K₂Ce(PO₄)₂ (space group I4₁/amd) | vdW-DF2 | average volume per atom: 17.0 Å3/atom; vs observed: volume 15.86 Å³/atom (diffraction)
hexagonal InGaO₃ (space group P6₃/mmc), at the r²SCAN equilibrium geometry | G0W0@r²SCAN, plus r²SCAN's shift by spin-orbit coupling | calculated bandgap: 3.65 eV; vs observed: InGaO3 (β-Ga2O3 type, C2/m): band gap 3.3 eV (approximate)
Na₂Zn₃(SeO₃)₄ (space group C2/c) | hybrid DFT (HSE06) | formation enthalpy: -1.22 eV/atom
sellaite (MgF₂) | r²SCAN0 | formation enthalpy: -3.93 eV/atom; vs observed: formation enthalpy -1124.2 kJ/mol, or -3.884 eV/atom (sellaite, 298 K)
calcite-type VBO3 (space group R-3c) | r²SCAN+rVV10 | formation enthalpy: -2.69 eV/atom
ScCo2 (space group Fd-3m) | r²SCAN+D4 | total magnetic moment per atom: 0.69 μB per atom
barium magnesium fluoride BaMgF₄ (space group Cmc2₁) | DFT (r2SCAN) | high-frequency dielectric constant: 2.23
CsCl-type RuGa | SCAN | total magnetic moment per atom: 0.00 μB per atom
defect chalcopyrite HgGa₂S₄ | PBE0 | cell parameter a: 5.592 Å | c-axis lattice parameter: 10.311 Å; vs observed: a = 5.507, c = 10.23 Å (tetragonal)
cesium erbium zinc selenide CsErZnSe₃ (space group Cmcm) | AM05 | formation enthalpy: -1.40 eV/atom
sodium silicide Na₃Si₁₇ (space group Fd3̄m) | r²SCAN+D4 | formation enthalpy: -0.01 eV/atom
B20 PtAl (space group P213) | rev-vdW-DF2 | cell parameter a: 4.896 Å; vs observed: a = 4.85 Å (cubic)
szomolnokite (FeSO4·H2O) (space group C2/c) | r²SCAN+D4 | elastic stiffness c33: 72.1 GPa | elastic stiffness c44: 25.0 GPa | elastic stiffness c66: 28.3 GPa
cadmium antimonide CdSb (space group Pbca) | DFT (r2SCAN) | elastic stiffness c33: 74.8 GPa | elastic stiffness c44: 15.0 GPa | elastic stiffness c66: 23.4 GPa
L21 Pd₂TiIn | RPBE | cell parameter a: 6.512 Å; vs observed: a = 6.365 Å
lacunar spinel GaNb₄S₈ | DFT-PBE | cell parameter a: 10.067 Å; vs observed: a = 10.02 Å (X-ray diffraction)